| Compound | Space group | Case | Functional | Atomic volume [Å³ per atom] | measured |
|---|---|---|---|---|---|
| Ni2PdRuGe4 | Pm | - | MACE-MPA-0 (machine-learned potential) | 14.9 | - |
| TiNb5N6 | Cmmm | - | r2SCAN | 10.6 | - |
| Ti3ZrO8 | C2/m | at 12 GPa | GFN1-xTB (tight binding) | 9.0 | - |
| Mg7Ti | P-6m2 | +0.75% biaxial strain in the (0001) plane | SevenNet-l3i5 (machine-learned potential) | 22.2 | - |
| SnGeBi2Te5 | R3m | biaxial ε_∥ = -1%, (0001) plane | rev-vdW-DF2 | 32.7 | - |
| MoW | Cmmm | biaxial ε_∥ = +2%, (001) plane | MACE-MPA-0 (machine-learned potential) | 16.2 | - |
| Mg3Bi2 | Pn-3m | - | LDA | 30.8 | - |
| Al2BiLaO6 | P4/nbm | - | LDA | 10.5 | - |
| HfZr3O8 | Amm2 | - | SevenNet-l3i5 (machine-learned potential) | 11.6 | - |
| willemite-II silicon nitride | - | biaxial ε_∥ = +3%, (111) plane | MACE-MPA-0 (machine-learned potential) | 10.2 | unstrained Si3N4 (P63/m): volume 10.39 Å³/atom (200 K, diffraction) |
| Bi2SbS3 | P-3m1 | - | PET-OMat-S (machine-learned potential) | 24.7 | - |
| ReMn2Cu3Al6 | C2/m | +4.5% uniaxial strain along [001] | PBE | 13.8 | - |
| Zr2PbMgS6 | Pmm2 | biaxial ε_∥ = -0.5%, (100) plane | PET-OMAD-S (machine-learned potential) | 27.1 | - |
| CdMgTe2 | P-4m2 | -0.8% [001] uniaxial strain | PBE | 35.3 | - |
| Sc2O2Se | I4/mmm | - | AM05 | 14.5 | - |
| YLaTe6 | Amm2 | - | PBE+D3(BJ) | 30.1 | - |
| SnGe | R3m | biaxial ε_∥ = -1.6%, (0001) plane | MACE-MPA-0 (machine-learned potential) | 28.6 | - |
| copper (Cu) | - | biaxial ε_∥ = +0.8%, (001) plane | MEAM (force field) | 11.8 | unstrained Cu (Fm-3m): volume 11.79 Å³/atom (293 K, diffraction) |
| Ti2ZrHfO8 | C222 | biaxial ε_∥ = +3%, (001) plane | PBE | 13.3 | - |
| As2Sb2SeTe5 | Pm | biaxial ε_∥ = +1%, (001) plane | SevenNet-0+D3(BJ) (machine-learned potential) | 28.7 | - |
| NiMoRu2 | P2/m | - | PET-OMat-S (machine-learned potential) | 13.8 | - |
| Au8O3S | P-42m | +0.8% biaxial strain in the (001) plane | PBEsol | 18.7 | - |
| MoWS3Te | P3m1 | - | LDA | 18.5 | - |
| SnGeO4 | Cmmm | - | rev-vdW-DF2 | 11.2 | - |